Computed values

Task: estimate the DFT-HSE06 result for mullite-type BiMn2O5 (based on the r²SCAN-rVV10 crystal structure) (remark: on the structure from r²SCAN+rVV10).
Answer: electronic permittivity 6.38

Task: estimate the DFT-r2SCAN result for Cu2NiSn [Fm-3m].
Answer: volume 14 Å³ per atom
Experimentally, it has a volume of 13.26 Å³/atom (diffraction).